{"formula": "Na2HCl", "sg": "#166", "xc": "GGA-PBEsol", "m_e* [mₑ]": 0.52}
{"formula": "TiSi2C3", "sg": "#119", "case": "-2% biaxial strain in the (001) plane", "xc": "r²SCAN", "volume per atom [Å³/atom]": 11.0}
{"formula": "Sn3MgO4", "sg": "#99", "xc": "PBE+D3(BJ)", "m_h* (harmonic average over directions) [mₑ]": 1.110}
{"formula": "Co3Ag", "sg": "P-6m2", "xc": "EAM (force field)", "remark": "without LO-TO splitting", "highest phonon wavenumber at q = 0 (without LO–TO splitting) [cm⁻¹]": 296}
{"formula": "TaNb2N3", "sg": "C2/m", "case": "at 5 GPa", "xc": "r²SCAN", "lattice parameter along the a axis [Å]": 13.64, "lattice parameter b [Å]": 3.079, "unit-cell edge length c [Å]": 6.194, "crystal density [g/cm3]": 10.64, "mean distance to the closest neighbouring atom [Å]": 2.147, "minimum first-shell distance around Ta [Å]": 2.080}
{"formula": "TiBr3", "case": "sheet, +1.5% uniaxial strain along a shortest lattice vector, other dimensions held", "xc": "r²SCAN", "valence band maximum below the vacuum level [eV]": 5.21}
{"formula": "ordered W0.5Mo0.5O3", "sg": "#38", "case": "+2% biaxial strain in the (001) plane", "xc": "CHGNet 0.3.0 (machine-learned potential)", "E(ε) − E(0) [meV/atom]": 9.065, "mean in-plane stress (negative in compression) [GPa]": 5.175}
{"formula": "Ga2Al2P3As", "sg": "Amm2", "case": "+2.4% uniaxial strain along [010], other dimensions held", "xc": "GGA-PBE", "ε_s": 12.5}
{"formula": "Si5GeSb8", "sg": "Pm", "case": "+2% uniaxial strain along [100]", "xc": "GGA-PBEsol", "remark": "doubtful", "electronic DOS in a window of about ±0.4 eV centered on the Fermi energy [states/eV per atom]": 0.307}
{"formula": "LiInPBr", "sg": "#160", "xc": "PBE+D3(BJ)", "volume per atom [Å³/atom]": 22.7}
{"formula": "gallium monosulfide (GaS)", "sg": "#187", "xc": "PBE+D3(BJ)", "min. optical phonon freq. at Γ (imag. as negative) [cm⁻¹]": 26.00, "one-third of the trace of the high-frequency dielectric tensor": 6.588, "n_∞ (orientational average)": 2.567, "observed": "GaS (P63/mmc): refractive index = 2.715 (at 633 nm); GaS (hexagonal, P63/mmc): electronic permittivity = 6.7 (in the basal plane)"}
{"formula": "layered hexagonal AlN", "sg": "P63/mmc", "case": "started as P63/mmc", "xc": "GGA-PBE", "lattice parameter along the a axis [Å]": 3.312, "unit-cell edge length c [Å]": 4.187, "crystal density [g/cm3]": 3.422, "mean distance to the closest neighbouring atom [Å]": 1.912, "shortest Al–X distance (X any atom) [Å]": 1.912, "observed": "AlN (phase not stated): density = 3.26 g/cm³ (298 K, hexagonal)"}
{"formula": "CuBiS2", "sg": "Pnma", "case": "-1.5% uniaxial strain along [100]", "xc": "GGA-PBE", "volume per atom [Å³/atom]": 22.4, "observed": "unstrained CuBiS2 (Pnma): volume = 21.85 Å³/atom (diffraction)"}
{"formula": "niobium oxydiiodide (NbOI2)", "case": "two-dimensional crystal", "xc": "AM05", "remark": "doubtful", "calculated band gap [eV]": 0.61}
{"formula": "magnesium germanium nitride (MgGeN2)", "sg": "#187", "xc": "r²SCAN+D3(BJ)", "remark": "doubtful", "electronic DOS in a window of about ±0.2 eV centered on the Fermi energy [states/eV per atom]": 0.038}
{"formula": "Co2CuIn", "sg": "#156", "xc": "PW91", "electronic DOS in a window of about ±0.2 eV centered on the Fermi energy [states/eV per atom]": 0.837, "maximum local spin moment [μB]": 1.838}